DFT results

Within PBEsol, trigonal BiInGa2O6 in P-3m1 is found to have a calculated minimum vertical band gap of 1.679 eV.

Within HSE06@PBE, monoclinic CdGeSi2O7 in C2 is found to have a calculated minimum vertical band gap of 5.088 eV.

hexagonal NaMgP in P63mc ((0001)-plane biaxial strain: +1.5%) was studied in HSE06@PBE, where its calculated minimum vertical band gap equals 1.692 eV.

WMoSi4 in P2 (-3% biaxial strain in the (001) plane) was studied in HSE06, where its calculated minimum vertical band gap equals 1.119 eV.

Within PBE, BaZnF2Cl2 in R-3m is found to have a calculated minimum vertical band gap of 2.965 eV.

T1-phase NaNbO3 ((001)-plane biaxial strain: -3%) was studied in PBEsol, where its calculated minimum vertical band gap equals 1.768 eV. As measured, unstrained NaNbO3 (Pbcm) has a smallest direct gap of 4.45 eV (295 K, spectroscopic ellipsometry).

Within HSE03, rhombohedral AlIn3O6 in R3 ((0001)-plane biaxial strain: +1.6%, cell clamped out of plane) is found to have a calculated minimum vertical band gap of 2.743 eV.

Within PBEsol+U, tetragonal KCuO in I4/mmm is found to have a calculated minimum vertical band gap of 1.784 eV.

Within GW (G0W0 from PBE), cubic GaN is found to have a calculated minimum vertical band gap of 2.624 eV. Experimentally, it has a band gap of 3.23 eV (β, 300 K, direct).

Within r2SCAN+D3(BJ), hexagonal BiVC2 in P63mc is found to have a calculated minimum vertical band gap of 0.840 eV.

orthorhombic Ga2BP3 in Imm2 ((001)-plane biaxial strain: +3%, cell clamped out of plane) was studied in HSE06@PBE, where its calculated minimum vertical band gap equals 1.967 eV.

hexagonal diamond Si in P63/mmc (-1.2% axial strain in the [1-100] direction) was studied in PBE, where its calculated minimum vertical band gap equals 0.981 eV. In experiments on unstrained Si (diamond, Fd-3m), the smallest direct gap is 3.4 eV (approximate).